According to SevenNet-0 (machine-learned potential), cubic sodium oxide [Pn-3m] (cell parameters taken from Ag2O) has an elastic constant C11 of 33.90 GPa, an elastic constant C12 of 56.20 GPa and an elastic constant C44 of 9.97 GPa.

At the PET-MAD-S 1.6+D3(BJ) (machine-learned potential) level, BeLu2P2S [P-6m2] (remark: doubtful: the cell is unstable against strain in DFT) shows an elastic constant C11 of 103.1 GPa, an elastic constant C12 of 38.48 GPa, an elastic constant C13 of 46.73 GPa, an elastic constant C33 of 189.6 GPa and an elastic constant C44 of -25.80 GPa.

At the DFT (PBE) level, fcc molybdenum (remark: doubtful: the cell is unstable against strain in DFT) shows an elastic constant C11 of 115.0 GPa, an elastic constant C12 of 300.0 GPa and an elastic constant C44 of -4.41 GPa.

At the optB88-vdW level, cubic V2Co [Fm-3m] (remark: doubtful: the cell is unstable against strain in DFT) shows an elastic constant C11 of 236.2 GPa, an elastic constant C12 of 166.4 GPa and an elastic constant C44 of -10.29 GPa.

According to PBE+D3, SbAlPAs [P3m1] (remark: doubtful: the cell is unstable against strain in DFT) has an elastic constant C11 of 99.65 GPa, an elastic constant C12 of 34.79 GPa, an elastic constant C13 of 11.76 GPa, an elastic constant C33 of 35.75 GPa and an elastic constant C44 of -17.04 GPa.

According to PET-MAD-S 1.6 (machine-learned potential), rhombohedral LiSbS2 [R3m] has an elastic constant C11 of 48.95 GPa, an elastic constant C12 of 57.63 GPa, an elastic constant C13 of 11.60 GPa, an elastic constant C33 of 28.44 GPa and an elastic constant C44 of 12.61 GPa.

According to PET-OMat-S (machine-learned potential), Ca2SbI [P3m1] has an elastic constant C11 of 42.07 GPa, an elastic constant C12 of 14.86 GPa, an elastic constant C13 of 14.78 GPa, an elastic constant C33 of 48.19 GPa and an elastic constant C44 of -0.02 GPa.

According to PBE+D3, rock salt silver chloride (cell parameters taken from AgBr) has an elastic constant C11 of 21.15 GPa, an elastic constant C12 of 23.55 GPa and an elastic constant C44 of 7.34 GPa. As measured, AgCl (Fm-3m) has a C12 of 39.1 GPa (at a low temperature, from ultrasonic speeds of sound, on a single crystal). As measured, unstrained AgCl (Fm-3m) has a C11 of 60.1 GPa (single crystal, 293 K, ultrasonic) and a C44 of 6.25 GPa (single crystal, 293 K, ultrasonic).

According to PET-OMat-S (machine-learned potential), rhombohedral Fe3Hf [R-3m] has an elastic constant C11 of 69.34 GPa, an elastic constant C12 of 56.27 GPa, an elastic constant C13 of 73.32 GPa, an elastic constant C33 of 150.9 GPa and an elastic constant C44 of -16.35 GPa.

According to DFT-LDA, face-centered cubic niobium (remark: doubtful: the cell is unstable against strain in DFT) has an elastic constant C11 of -27.66 GPa, an elastic constant C12 of 288.0 GPa and an elastic constant C44 of -76.63 GPa.

According to DFT (PBEsol), trigonal ZrSiC2 [P3m1] (remark: doubtful: the cell is unstable against strain in DFT) has an elastic constant C11 of 278.6 GPa, an elastic constant C12 of 101.7 GPa, an elastic constant C13 of 105.1 GPa, an elastic constant C33 of 332.3 GPa and an elastic constant C44 of -28.70 GPa.

At the AM05 level, cubic PtCo [Pm-3m] (remark: doubtful: the cell is unstable against strain in DFT) shows an elastic constant C11 of 126.4 GPa, an elastic constant C12 of 301.0 GPa and an elastic constant C44 of 148.1 GPa.